Computed values

NbAsP in P-1 was studied in optB88-vdW, where its theoretical E_gap equals 0.0 eV.
Within revPBE0, orthorhombic Hg4MgZnSe4Te2 in C222 is found to have a theoretical E_gap of 1.1 eV.
Within PBEsol+D3(BJ), monoclinic PbSe2O6 in P2_1/c is found to have a theoretical E_gap of 1.3 eV.
Within HSE12s, Ni2CuAl2 in P3m1 is found to have a theoretical E_gap of 0.0 eV.
palmierite-type strontium orthovanadate was studied in LC-ωPBE, where its theoretical E_gap equals 10.8 eV. Experimentally, it has a band gap of 3.45 eV (powder, 295 K, UV-visible diffuse reflectance).
orthorhombic B4P3N in Imm2 was studied in hybrid DFT (HSE06), where its theoretical E_gap equals 0.9 eV.
Within WC, Zn2Hg2SeTe3 in P3m1 is found to have a theoretical E_gap of 0.0 eV.
Mg2InN in R-3m was studied in optB86b-vdW, where its theoretical E_gap equals 0.0 eV.
Within HSE12, Ti3Mo3IrCu in R3 is found to have a theoretical E_gap of 0.0 eV.
Within hybrid DFT (HSE06), tetragonal NaLiTe in P4/nmm is found to have a theoretical E_gap of 3.1 eV.
Within DFT (PBEsol), tetragonal TaCuGa2 in P4/mmm is found to have a theoretical E_gap of 0.0 eV.
Hf3Ru2Pd in P4/mmm was studied in WC, where its theoretical E_gap equals 0.0 eV.